In2Ga2BN5 (space group I-4m2) by MACE-MPA-0 (machine-learned potential) => average volume per atom 11.8 A^3/atom
LiAgIn2S4 (space group #82) by GAM => average volume per atom 25.1 A^3/atom
ZrGeSb (space group P4/nmm), +1% uniaxial strain along [001] by HISS => average volume per atom 20.8 A^3/atom
Ta2AlCo5 (space group #21), uniaxial [100] strain of +2.4% by MACE-MPA-0 (machine-learned potential) => average volume per atom 12.8 A^3/atom
HgO (space group #160) by HSE06 => average volume per atom 17.6 A^3/atom [measured: HgO (Imm2): volume 16.13 Å³/atom (diffraction)]
TaMoRu3Ir3 (space group #187) by rev-vdW-DF2 => average volume per atom 14.5 A^3/atom
NiAs-type TiS by HISS => average volume per atom 14.3 A^3/atom [measured: volume 15.18 Å³/atom (diffraction)]
Ir (space group #139) by HSE06 => average volume per atom 14.6 A^3/atom [measured: Ir (Fm-3m): volume 14.15 Å³/atom (diffraction)]
infinite-layer SrCuO2, under biaxial strain of -0.8% in the (001) plane by LDA => average volume per atom 12.3 A^3/atom
MoTlOCl4 (space group #5), under biaxial strain of +0.75% in the (100) plane by vdW-DF-C09 => average volume per atom 22.0 A^3/atom
dhcp Pd by rMS-RPBEl => average volume per atom 14.8 A^3/atom [measured: Pd (Fm-3m): volume 14.71 Å³/atom (diffraction)]
Ba2PdH4 (space group #139) by PBEsol => average volume per atom 16.8 A^3/atom
ordered Ta0.5Nb0.5Cr2 (space group #216) by PBEsol => average volume per atom 13.5 A^3/atom
BaSr2CaSe4 (space group P2/m), -3% uniaxial strain along [100] by r2SCAN => average volume per atom 30.8 A^3/atom
CsKTe (space group #216) by PET-OMat-S+D3(BJ) (machine-learned potential) => average volume per atom 51.7 A^3/atom
BaPdBiO6 (space group #149) by rev-vdW-DF2 => average volume per atom 16.3 A^3/atom